Calculations on 2-MnP$_{4}$ with DFT-r2SCAN yield an electronic permittivity of 16.8, an ionic permittivity of 4.86, a refractive index of 4.10, a birefringence of 0.111, a reflectance below the gap of 0.370 and an electronic polarisability of 14.6 Å³ per formula unit. Calculations on V$_{2}$Si$_{2}$O$_{7}$ [P$\bar{1}$] with DFT-HSE06 yield an electronic permittivity of 3.54, a refractive index of 1.88, a birefringence of 0.125, a reflectance below the gap of 0.094 and an electronic polarisability of 13.0 Å³ per formula unit. Calculations on Ba$_{2}$MnTeSe$_{2}$ [Pnma] with r2SCAN+rVV10 and PBEsol+U yield an electronic permittivity of 6.37, an ionic permittivity of 5.58, a refractive index of 2.52, a birefringence of 0.049, a reflectance below the gap of 0.187 and an electronic polarisability of 29.4 Å³ per formula unit. With r2SCAN+U and HSE06, we obtain for spinel CuFeCr$_{4}$S$_{8}$ an electronic permittivity of 10.3, an ionic permittivity of 2.80, a refractive index of 3.22, a birefringence of 0.000, a reflectance below the gap of 0.276 and an electronic polarisability of 44.6 Å³ per formula unit. As measured, Fe0.5Cu0.5Cr2S4 (alloy, Fd-3m) has an electronic permittivity of 15.5 (infrared reflectivity fit with Drude). Calculations on CdInPSe [R3m] with DFT-HSE06 yield an electronic permittivity of 7.64, a refractive index of 2.76, a birefringence of 0.023, a reflectance below the gap of 0.220 and an electronic polarisability of 17.6 Å³ per formula unit. With DFT-HSE06, we obtain for CsNa$_{2}$Be$_{6}$(BO$_{3}$)$_{5}$ [C2] an electronic permittivity of 2.37, a refractive index of 1.54, a birefringence of 0.044, a reflectance below the gap of 0.045 and an electronic polarisability of 24.2 Å³ per formula unit. With DFT-HSE06, we obtain for Gd2Ge2O7 [C2/m] an electronic permittivity of 3.21, a refractive index of 1.79, a birefringence of 0.053, a reflectance below the gap of 0.080 and an electronic polarisability of 16.2 Å³ per formula unit. As measured, Gd2Ge2O7 (phase not stated) has a refractive index of 1.922. Calculations on La2NiTiO6 [P21/c] with DFT-HSE06 yield an electronic permittivity of 4.89, a refractive index of 2.21, a birefringence of 0.026, a reflectance below the gap of 0.142 and an electronic polarisability of 16.4 Å³ per formula unit. Calculations on Y2MgS4 [Cmc21] with DFT-HSE06 yield an electronic permittivity of 5.71, a refractive index of 2.39, a birefringence of 0.065, a reflectance below the gap of 0.168 and an electronic polarisability of 22.1 Å³ per formula unit. With DFT-HSE06, we obtain for RbBrO$_{3}$ [R3m] an electronic permittivity of 2.64, a refractive index of 1.63, a birefringence of 0.130, a reflectance below the gap of 0.057 and an electronic polarisability of 7.61 Å³ per formula unit. Calculations on CaBe2P2 [P-3m1] with DFT-r2SCAN yield an electronic permittivity of 8.61, an ionic permittivity of 5.57, a refractive index of 2.93, a birefringence of 0.090, a reflectance below the gap of 0.242 and an electronic polarisability of 13.7 Å³ per formula unit. Calculations on BaCa$_{4}$Co$_{2}$N$_{4}$ [P4/ncc] with DFT-HSE06 yield an electronic permittivity of 5.94, a refractive index of 2.44, a birefringence of 0.043, a reflectance below the gap of 0.175 and an electronic polarisability of 31.1 Å³ per formula unit. With DFT-HSE06, we obtain for Gd$_{2}$GeO$_{5}$ [Pnma] an electronic permittivity of 3.66, a refractive index of 1.91, a birefringence of 0.034, a reflectance below the gap of 0.098 and an electronic polarisability of 12.2 Å³ per formula unit. In experiments on Gd2GeO5 (P21/c), the refractive index is 1.941. Calculations on ZnGaON [Pmc2$_{1}$] with DFT-r2SCAN yield an electronic permittivity of 5.06, an ionic permittivity of 5.39, a refractive index of 2.25, a birefringence of 0.038, a reflectance below the gap of 0.148 and an electronic polarisability of 6.42 Å³ per formula unit. With r2SCAN and HSE06, we obtain for Ba$_{4}$InIrO$_{8}$ [Cmmm] an electronic permittivity of 4.42, an ionic permittivity of 15.9, a refractive index of 2.10, a birefringence of 0.020, a reflectance below the gap of 0.126 and an electronic polarisability of 29.2 Å³ per formula unit. With DFT-r2SCAN, we obtain for Li$_{2}$U$_{3}$O$_{7}$(PO$_{4}$)$_{2}$ [I4$_{1}$/amd] an electronic permittivity of 3.14, an ionic permittivity of 4.93, a refractive index of 1.77, a birefringence of 0.104, a reflectance below the gap of 0.078 and an electronic polarisability of 32.0 Å³ per formula unit. With r2SCAN+U and HSE06, we obtain for Co3(BO3)2 [Pnnm] an electronic permittivity of 3.52, an ionic permittivity of 4.99, a refractive index of 1.88, a birefringence of 0.057, a reflectance below the gap of 0.093 and an electronic polarisability of 11.4 Å³ per formula unit. In experiments on it, the refractive index is 1.89 (at 589 nm, greatest principal value). With DFT-r2SCAN, we obtain for CaSbO3 [R3] (remark: has imaginary modes) an electronic permittivity of 4.31, a refractive index of 2.08, a birefringence of 0.198, a reflectance below the gap of 0.122, an electronic polarisability of 8.73 Å³ per formula unit and a highest polar longitudinal frequency of 707 cm-1. Calculations on Hf2N2Se [P63/mmc] with DFT-HSE06 yield an electronic permittivity of 8.07, a refractive index of 2.84, a birefringence of 0.109, a reflectance below the gap of 0.230 and an electronic polarisability of 12.5 Å³ per formula unit. Calculations on Rb$_{3}$VF$_{6}$ [C2/m] with r2SCAN+U and HSE06 yield an electronic permittivity of 2.06, an ionic permittivity of 4.10, a refractive index of 1.44, a birefringence of 0.003, a reflectance below the gap of 0.032 and an electronic polarisability of 11.6 Å³ per formula unit. Calculations on manganous carbonate [P2/c] with DFT-HSE06 yield an electronic permittivity of 2.99, a refractive index of 1.73, a birefringence of 0.215, a reflectance below the gap of 0.071 and an electronic polarisability of 5.10 Å³ per formula unit. Experimentally, MnCO3 (calcite type, R-3c) has a refractive index of 1.738 (geometric mean of ordinary (twice) and extraordinary indices). Experimentally, MnCO3 (rhodochrosite, R-3c) has a size of the birefringence of 0.22 (at 589 nm). Calculations on MgBeTe$_{2}$ [P$\bar{4}$m2] with DFT-HSE06 yield an electronic permittivity of 5.91, a refractive index of 2.43, a birefringence of 0.005, a reflectance below the gap of 0.174 and an electronic polarisability of 16.4 Å³ per formula unit. With DFT-HSE06, we obtain for Ti(SO$_{4}$)$_{2}$ [R3] an electronic permittivity of 3.14, a refractive index of 1.77, a birefringence of 0.017, a reflectance below the gap of 0.078 and an electronic polarisability of 14.7 Å³ per formula unit. With DFT-HSE06, we obtain for α-Bi$_{2}$O$_{2}$(SeO$_{3}$) [Aem2] an electronic permittivity of 4.54, a refractive index of 2.13, a birefringence of 0.115, a reflectance below the gap of 0.130 and an electronic polarisability of 16.3 Å³ per formula unit. With DFT-HSE06, we obtain for Sc$_{3}$Al$_{3}$C$_{2}$O$_{5}$ [P6$_{3}$/mmc] an electronic permittivity of 5.57, a refractive index of 2.36, a birefringence of 0.295, a reflectance below the gap of 0.164 and an electronic polarisability of 20.8 Å³ per formula unit. With DFT-r2SCAN, we obtain for Ba$_{3}$Ir$_{2}$H$_{12}$ [P$\bar{3}$m1] an electronic permittivity of 3.91, an ionic permittivity of 9.07, a refractive index of 1.98, a birefringence of 0.019, a reflectance below the gap of 0.108 and an electronic polarisability of 27.1 Å³ per formula unit. With r2SCAN and r2SCAN+rVV10, we obtain for minyulite (KAl$_{2}$(PO$_{4}$)$_{2}$(OH)·4H$_{2}$O) an electronic permittivity of 2.43, an ionic permittivity of 3.56, a refractive index of 1.56, a birefringence of 0.010, a reflectance below the gap of 0.047 and an electronic polarisability of 19.0 Å³ per formula unit. Experiment gives it a refractive index of 1.534 (minyulite, at 589 nm, middle principal value). Calculations on Ca$_{6}$AlN$_{5}$ [P6$_{3}$/mcm] with DFT-r2SCAN yield an electronic permittivity of 5.01, an ionic permittivity of 8.61, a refractive index of 2.24, a birefringence of 0.063, a reflectance below the gap of 0.146 and an electronic polarisability of 28.3 Å³ per formula unit. With r2SCAN+U and HSE06, we obtain for MnAsO4 [P21/c] an electronic permittivity of 3.82, an ionic permittivity of 5.74, a refractive index of 1.95, a birefringence of 0.115, a reflectance below the gap of 0.104 and an electronic polarisability of 8.35 Å³ per formula unit. With DFT-HSE06, we obtain for CrMo$_{2}$S$_{4}$ [C2/c] an electronic permittivity of 15.3, a refractive index of 3.91, a birefringence of 1.013, a reflectance below the gap of 0.351 and an electronic polarisability of 23.0 Å³ per formula unit. With DFT-HSE06, we obtain for B-Ta$_{2}$O$_{5}$ an electronic permittivity of 4.75, a refractive index of 2.18, a birefringence of 0.166, a reflectance below the gap of 0.138 and an electronic polarisability of 11.1 Å³ per formula unit. When Ta2O5 (phase not stated) is measured, the electronic permittivity is 4.8 and the refractive index is 2.27 (at 488 nm). Calculations on Sr2Fe2O5 [Pbcm] with r2SCAN+U and HSE06 yield an electronic permittivity of 4.37, an ionic permittivity of 13.9, a refractive index of 2.09, a birefringence of 0.074, a reflectance below the gap of 0.125 and an electronic polarisability of 15.5 Å³ per formula unit.